DFT results

CoCs$_{2}$F$_{6}$Na (No. 225)
functional: PBE
spin polarization near the Fermi level: -100 %
maximum atom-resolved spin moment: 3.009 μB

Se$_{4}$SnV (No. 164)
functional: PBE+D3(BJ)
spin polarization near the Fermi level: 69.77 %
maximum atom-resolved spin moment: 1.285 μB

AgLi$_{3}$Ni$_{3}$O$_{8}$ (No. 166), (0001) biaxial strain, ε = +2%
functional: PBEsol
spin polarization near the Fermi level: 45.87 %
maximum atom-resolved spin moment: 0.576 μB
elastic strain energy: 6.262 meV per atom
half-trace of the in-plane stress tensor (compression negative): 5.463 GPa

FeO$_{6}$RuSr$_{2}$ (No. 123)
functional: rVV10
remark: doubtful
spin polarization near the Fermi level: 7.10 %

Cl$_{3}$CoCs (No. 194), under 1 GPa pressure
functional: PBE
spin polarization near the Fermi level: -99.62 %
maximum atom-resolved spin moment: 2.470 μB
experiment: Cl3CoCs (P63/mmc) at ambient pressure: ordered moment = 3.11 μB (single crystal, for Co, neutron diffraction)

β-Co, spin-polarized, FM
functional: PBEsol
spin polarization near the Fermi level: -68.47 %
maximum atom-resolved spin moment: 1.734 μB
experiment: Co (cubic close-packed (fcc), nanocrystalline, Fm-3m): ordered moment = 1.8 μB (film, 21.6 nm, for Co, 300 K, SQUID magnetometry)

O$_{6}$RuSr$_{2}$Zr (No. 123)
functional: PBE
spin polarization near the Fermi level: -59.10 %

InNi$_{6}$Sn (No. 123)
functional: LDA (VWN)
spin polarization near the Fermi level: -15.76 %
maximum atom-resolved spin moment: 0.074 μB

IrRh2Co9 (P-62m)
functional: PBEsol
spin polarization near the Fermi level: -28.52 %
maximum atom-resolved spin moment: 1.772 μB

Cu$_{2}$O$_{4}$SnZn (No. 164), (0001) biaxial strain, ε = -0.8%
functional: PBEsol
spin polarization near the Fermi level: -42.82 %
maximum atom-resolved spin moment: 0.172 μB
elastic strain energy: 0.856 meV per atom
half-trace of the in-plane stress tensor (compression negative): -1.117 GPa

C$_{2}$SiV (No. 156), with the lattice vectors of NbSiC$_{2}$
functional: PBEsol
remark: doubtful
spin polarization near the Fermi level: 16.83 %
maximum atom-resolved spin moment: 0.576 μB

Ba$_{2}$O$_{6}$RuSn (No. 123)
functional: r2SCAN
remark: doubtful
spin polarization near the Fermi level: -87.49 %
maximum atom-resolved spin moment: 1.123 μB